First-principles data

compound	symmetry	case	functional	remark	result	observed
Zr$_{3}$ReAl$_{3}$Si$_{2}$ (zirconium rhenium aluminum silicide)	P$\bar{6}$2m	uniaxial strain ∥ [0001]: +1%	r²SCAN	-	atomic volume 17.3 Å³/atom	-
Fe$_{5}$Ga$_{4}$Si (iron gallium silicide)	P4/mmm	at the lattice parameters of Fe$_{5}$Al$_{4}$Si	GGA-PBEsol	-	calculated bandgap 0.00 eV	-
Mg3Lu4Al	P4/mmm	+2.4% biaxial strain in the (001) plane, other dimensions held	HSE	-	average DOS within approximately ±0.2 eV of the Fermi level 0.580 states/eV per atom; strain energy 9.436 meV atom⁻¹; average in-plane stress (tensile positive) 2.404 GPa	-
Fe-Rh compound FeRh$_{7}$	I4/mmm	-	LDA	-	calculated bandgap 0.00 eV	-
Ga$_{2}$Al$_{5}$P$_{7}$ (gallium aluminum phosphide)	R3m	uniaxial strain ∥ [11$\bar{2}$0]: -2%	HSE	-	calculated E$_{g}$ (direct) 3.009 eV; strain energy 3.859 meV atom⁻¹; uniaxial tensile stress (negative in compression) -2.818 GPa	-
C$_{18}$H$_{14}$N$_{2}$S$_{4}$	P2$_{1}$/c	-	r2SCAN+D4	-	atomic volume 11.1 Å³/atom	volume = 11.28 Å³/atom (295 K, diffraction)
Nb-Au compound Nb$_{5}$Au$_{2}$	I4/mmm	-	r2SCAN-L	-	average DOS within approximately ±0.2 eV of the Fermi level 0.974 states/eV per atom	-
MnTiCl6	R-3	-	HSE06+BSE	-	exciton binding energy (lowest direct state) 0.665 eV; energy of the lowest optically active exciton 2.246 eV; strong-absorption onset (α = 10 μm⁻¹) 2.177 eV	-
Cu$_{2}$CdSiS$_{3}$Se	Cm	-	GGA-PBEsol	-	incompressibility 81 GPa	-
P$_{2}$S$_{3}$	P2$_{1}$/c	at the lattice parameters of As$_{2}$S$_{3}$	rev-vdW-DF2	-	hole effective mass (harmonic mean over directions) 1.357 mₑ	-
LiBSe$_{2}$	I$\bar{4}$2d	uniaxial strain ∥ [001]: -1.5%	GGA-PBEsol	-	strong-absorption onset (α = 10 μm⁻¹) 3.719 eV; power reflection coefficient at 589 nm 23.05 %; refractive index at a wavelength of 589 nm 2.847; extinction coefficient κ (λ = 589 nm) 0.000; refractive index at a wavelength of 193 nm 2.247; extinction coefficient κ (λ = 193 nm) 2.316	-
BaGe7P12	R-3	+2% biaxial strain in the (0001) plane	SCAN	-	calculated E$_{g}$ (direct) 1.328 eV	-
Y$_{6}$Al$_{2}$CN	P4/mmm	-	LAK	doubtful: it includes the strain energy of another functional's geometry	formation energy per atom -0.79 eV per atom	-
Sc-Hf-Pd-Pt compound Sc$_{2}$Hf$_{2}$Pd$_{9}$Pt$_{3}$	Fmm2	-	PET-OMat-S (machine-learned potential)	-	formation energy per atom -0.94 eV per atom	-
Zr$_{2}$Pt$_{2}$Te$_{3}$Se$_{5}$	Pm	uniaxial strain ∥ [010]: -0.8%	HSE	-	calculated bandgap 0.00 eV	-
Y-Pd-Li compound Y$_{3}$PdLi$_{2}$	P4/mmm	-	WC	doubtful: it includes the strain energy of another functional's geometry	formation energy per atom -0.20 eV per atom	-